Calculated properties

Compound & Symmetry & System & Method & Remark & Computed band gap [eV] & measured \\
\hline
Zr$_4$Pd$_4$Cu$_4$Ga$_2$AlIn & I-42m & - & SOGGA11 & - & 0.0 & - \\
CCl$_3$F$_3$Sn & C2/m & - & HSE06+D3(BJ) & - & 5.2 & - \\
Ta10FeCo & I4/mmm & - & PBEsol+DMFT & - & 0.0 & - \\
orthorhombic MoO$_4$P & Cmcm & under an applied pressure of 15 GPa & PBEsol+DMFT & not the ground state & 2.1 & - \\
stannite Cu$_2$ZnSiTe$_4$ & - & (001)-plane biaxial strain: +2.4% & HSE06 & - & 1.0 & unstrained Cu2ZnSiTe4 (tetragonal, I-42m): band gap 1.47 eV \\
MnGe$_2$SSe$_2$ & Imm2 & - & PBEsol & - & 0.0 & - \\
Fe$_4$TiSi$_3$ & P4/mmm & (001)-plane biaxial strain: +2%, cell clamped out of plane & HSE06 & - & 1.0 & - \\
C9H4Cl3IO & P-1 & at 1.5 GPa & MN15 & - & 6.0 & - \\
Ti$_3$Pt$_3$Ge$_2$Si & Imm2 & (001)-plane biaxial strain: +1.6%, cell clamped out of plane & r²SCAN & - & 1.0 & - \\
In$_2$S$_3$ & R-3c & - & PBEsol & - & 0.4 & In2S3 (β, I41/amd): band gap 2.1 eV (indirect) \\
orthorhombic CaCl2 & Pnnm & - & PBE0 & - & 7.8 & band gap 10.5 eV (single crystal, XPS and quantum yield) \\
Cd2MgSe3 & Immm & - & LAK & - & 0.7 & - \\
Mo$_2$ZrSe$_5$Te & P3m1 & - & rMS-RPBEl & - & 0.0 & - \\
Ca2Ni2O5 & P4/mmm & +1.2% biaxial strain in the (110) plane & HSE06 & doubtful & 0.9 & - \\
Cd$_5$SeTe$_4$ & I-4 & +4.5% shear deformation between [110] and [001] & PBEsol & - & 0.5 & unstrained Cd5SeTe4 (alloy, F-43m): band gap 1.43 eV (photoluminescence) \\
CaGe4O9 & C2 & -1% biaxial strain in the (010) plane & r2SCAN-L & - & 3.5 & - \\
Rb2TlScCl6 & P4/mmm & - & HSE06 & - & 0.0 & - \\
Al2SiO5 & Pnnm & - & HSE06 & - & 6.8 & band gap 9.2 eV (andalusite, 300 K, normal-incidence specular reflectance) \\
Cd4S3 & R-3m & - & r2SCAN+SOC & - & 0.0 & - \\
Pu4SeS3 & Pm-3m & +1.6% biaxial strain in the (001) plane & HSE06 & - & 0.0 & - \\
C16H11BrO & P21/c & at 1 GPa & HSE06+D3 & - & 2.6 & - \\
Ag$_2$ZnSiO$_4$ & Pc & - & r²SCAN & - & 1.0 & - \\
RuNiAu$_5$Al & Pmm2 & in the RuNiCu$_5$Al lattice & PBEsol & - & 0.0 & - \\
BaSeI & Immm & on the lattice of BaSeBr & DD-r2SCANH & - & 3.4 & - \\